| formula | symmetry | method | volume [Å³ per atom] | expt. |
|---|---|---|---|---|
| BaCu2O2 | I41/amd | MACE-MPA-0 (machine-learned potential) | 16.9 | volume = 16.48 Å³/atom (diffraction) |
| Sr2Ca2Zn2Bi3As | Cm, monoclinic | PET-OMat-S (machine-learned potential) | 30.4 | - |
| iron nickel zinc nitride FeNi2ZnN | P4/mmm, tetragonal | DFT-PBEsol | 10.2 | - |
| magnesium zinc sulfide Mg3ZnS4 | R-3m, rhombohedral | DFT-PBEsol | 17.0 | - |